chromium disilicide (CrSi2) (P4/mmm) by MACE-MPA-0 (machine-learned potential) (remark: not the ground state) → bulk modulus 123 GPa [measured: CrSi2 (P6222): bulk modulus 172 GPa (single crystal)]
BeCdSnGeP4 (I-4) by MACE-MPA-0 (machine-learned potential) (remark: without LO-TO splitting) → highest Γ-point phonon frequency 462 cm⁻¹